Calculated properties

| Compound | Space group | Case | Functional | Remark | Result | expt. |
|---|---|---|---|---|---|---|
| CaNi3Si2 | P6/mmm | Sr substituting for Ca, 1 in 6 | GGA-PBEsol | - | substitution energy E_sub 0.65 eV | - |
| Ta3VW2 (110) surface | P4/mmm | 4.5 Å film | PET-OMat-S (machine-learned potential) | - | surface energy σ 2.53 J/m^2 | - |
| HfZr2S4Se2 | P-3m1 | Br_Se defect, 1 in 8 | r2SCAN+D3(BJ) | doubtful | net spin magnetic moment per cell 0.162 Bohr magnetons; largest atomic spin magnetic moment 0.024 Bohr magnetons | - |
| monoclinic TbHO2 | - | - | HSE | - | largest atomic spin magnetic moment 5.907 Bohr magnetons | ordered moment = 8.02 μB (for Tb, 4.2 K, neutron powder diffraction) |
| Sc4Ir2Rh | R-3m | - | r2SCAN+rVV10 | - | electronic DOS in a window of about ±0.2 eV centered on the Fermi energy 0.555 states/eV per atom | - |
| In2AsSb | Pm | neutral Sb-on-In antisite (site 3 of 6), 24-atom cell | HSE | - | calculated electronic gap between occupied and empty levels 0.041 eV | - |
| SrAuP | P-6m2 | - | GGA-PBEsol | - | bulk modulus B_0 73 GPa | - |
| CdHg2S3 (100) surface | Cmc2_1 | 12.4 Å film | r²SCAN | - | conduction band minimum below the vacuum level 4.04 eV | - |